crystal & space group & system & experiment & method & remark & result \\
\hline
orthorhombic CuCaBaLiO4 & Pmm2, orthorhombic & 2/2 superlattice & - & DFT-HSE06 & - & average distance between Ba and its 8 nearest neighbours 2.683 Å \\
HfFeIrAl & F-43m & - & - & DFT-r2SCAN & - & calculated bandgap energy 0.50 eV \\
rhombohedral RuCo3Ta2 & R-3m, rhombohedral & - & - & DFT-r2SCAN & - & average DOS within approximately ±0.4 eV of the Fermi level 0.986 states/eV per atom; electron spin polarization in an energy window around E_F -12.96 %; maximum atom-resolved spin moment 1.477 Bohr magnetons \\
tetragonal Pt2NdSiGe & I4mm, tetragonal & 1/1 superlattice & - & DFT-PBEsol & - & D_calc 11.82 g/cc; average nearest-neighbour interatomic distance 2.575 Å; lattice parameter along the a axis 4.175 Å; c 10.23 Å; average distance between Si and its 5 nearest neighbours 2.426 Å; average distance between Ge and its 5 nearest neighbours 2.521 Å \\
orthorhombic YMg5 & Cmmm, orthorhombic & - & - & DFT-r2SCAN & - & E_form -0.05 eV per atom \\
monoclinic Al3ZrHf & Cc, monoclinic & 2/2 superlattice & - & DFT-PBEsol & - & average DOS within approximately ±0.4 eV of the Fermi level 0.553 states/eV per atom \\
Co4Fe2AlGa & Pmmn & 2 + 2 superlattice & - & DFT-r2SCAN & - & mean atomic volume 11.4 Å³/atom \\
Ni3Au & C2/m & - & - & DFT (LDA) & - & average DOS within approximately ±0.4 eV of the Fermi level 1.521 states/eV per atom; electron spin polarization in an energy window around E_F -56.30 %; maximum atom-resolved spin moment 0.551 Bohr magnetons \\
tetragonal GaAgSeS & P-4m2, tetragonal & 2/2 superlattice & - & DFT-r2SCAN & - & mean atomic volume 23.1 Å³/atom \\
cubic PdLuLiSi & F-43m, cubic & - & - & SevenNet-0 (machine-learned potential) & - & bulk elastic modulus 89 GPa \\
cubic BiRhS & P2_13, cubic & - & - & DFT-HSE06 & - & calculated bandgap energy 0.97 eV \\
tetragonal AuTiGeSi & P4/nmm, tetragonal & - & - & revTPSS & - & average DOS within approximately ±0.4 eV of the Fermi level 0.510 states/eV per atom \\
L21 AlFeCo2 & - & - & - & DFT-HSE06 & - & calculated bandgap energy 0.00 eV \\
NbW2Al & P4/mmm & - & - & PET-MAD-S 1.6 (machine-learned potential) & - & Hill shear modulus 85.18 GPa; modulus of elasticity (Hill average) 226.4 GPa; single-crystal elastic constant C11 380.6 GPa; single-crystal elastic constant C12 140.7 GPa; single-crystal elastic constant C13 157.1 GPa; single-crystal elastic constant C33 317.1 GPa \\
Nb3Si & Pmmn & - & - & PET-MAD-S 1.6 (machine-learned potential) & - & E_form -0.22 eV per atom \\
orthorhombic HfGe & Pnma, orthorhombic & - & a = 7.066 Å (polycrystal, powder X-ray diffraction, on the paper's own axes) & DFT-r2SCAN & - & lattice parameter along the a axis 6.957 Å; lattice parameter b 3.921 Å; c 5.326 Å; D_calc 11.48 g/cc; average nearest-neighbour interatomic distance 2.683 Å; average distance between Hf and its 7 nearest neighbours 2.800 Å \\
Pt2Ag & P-3m1 & - & - & DFT-PBEsol & - & bulk elastic modulus 225 GPa \\
trigonal NbTiC & P-3m1, trigonal & 4/4 superlattice & - & PBEsol+D3(BJ)-ATM & - & average DOS within approximately ±0.4 eV of the Fermi level 0.725 states/eV per atom \\
BaPt2CuAgAu & Cccm & 1 + 1 superlattice & - & DFT-r2SCAN & - & D_calc 12.36 g/cc; average nearest-neighbour interatomic distance 2.790 Å; lattice parameter along the a axis 5.450 Å; lattice parameter b 10.03 Å; c 8.810 Å; average distance between Cu and its 8 nearest neighbours 2.733 Å \\
orthorhombic Ga3In3P4As2 & C222, orthorhombic & 1/1 superlattice & - & DFT-HSE06 & - & average distance between Ga and its 4 nearest neighbours 2.424 Å \\
tetragonal PdHf4 & I4/mmm, tetragonal & - & - & PBEsol+DMFT & - & highest long-lived on-site d-electron moment in the paramagnetic (PM) phase 0.020 Bohr magnetons; largest unscreened (instantaneous) d-shell local moment 0.795 Bohr magnetons; quasiparticle mass enhancement factor m*/m_b 1.003 \\
rhombohedral niobium diselenide & R3m, rhombohedral & - & - & v2-sregTM & - & average DOS within approximately ±0.4 eV of the Fermi level 0.619 states/eV per atom \\
monoclinic PNBrCl & Cm, monoclinic & 2/2 superlattice & - & rev-vdW-DF2 & - & effective mass of electrons 2.27 mₑ \\
tetragonal CoSiGe & P4/nbm, tetragonal & 2/2 superlattice & - & SevenNet-l3i5 (machine-learned potential) & - & mean atomic volume 13.4 Å³/atom \\
rhombohedral CuCNSe & R3m, rhombohedral & - & - & PBEsol+D3(BJ) & doubtful: it includes the strain energy of another functional's geometry & E_form 0.51 eV per atom \\
CsRb3Pt2Bi4 & Amm2 & - & - & PET-OMat-S (machine-learned potential) & - & mean atomic volume 40.8 Å³/atom \\
AgAu6In & P-6m2 & - & - & TM & doubtful: it includes the strain energy of another functional's geometry & E_form -0.10 eV per atom \\
monoclinic ScCdMgN & P2/c, monoclinic & 2/2 superlattice & - & PET-MAD-S 1.6 (machine-learned potential) & - & E_form -0.07 eV per atom \\
monoclinic ordered Zr0.5Ti0.5Se2 & C2/m, monoclinic & - & - & rVV10 & - & average DOS within approximately ±0.4 eV of the Fermi level 0.306 states/eV per atom \\
orthorhombic Co2Ti2SiGe & Pmc2_1, orthorhombic & 4/4 superlattice & - & DFT-r2SCAN & - & D_calc 6.601 g/cc; average nearest-neighbour interatomic distance 2.405 Å; lattice parameter along the a axis 3.731 Å; lattice parameter b 13.79 Å; c 6.147 Å; average distance between Si and its 9 nearest neighbours 2.476 Å \\
rhombohedral NbSeS & R3m, rhombohedral & 2/2 superlattice & - & rVV10 & - & single-crystal elastic constant C33 54.39 GPa; single-crystal elastic constant C44 9.45 GPa; isotropic Poisson ratio (VRH) 0.287 \\
orthorhombic GaZr3C & Cmcm, orthorhombic & - & - & SevenNet-0 (machine-learned potential) & - & Hill shear modulus 34.34 GPa; modulus of elasticity (Hill average) 92.77 GPa; highest Gamma-point phonon wavenumber of the calculated cell 569.5 cm-1; isotropic Poisson ratio (VRH) 0.351; polycrystalline longitudinal sound velocity 4.771 km/s; aggregate shear-wave velocity V_S 2.287 km/s \\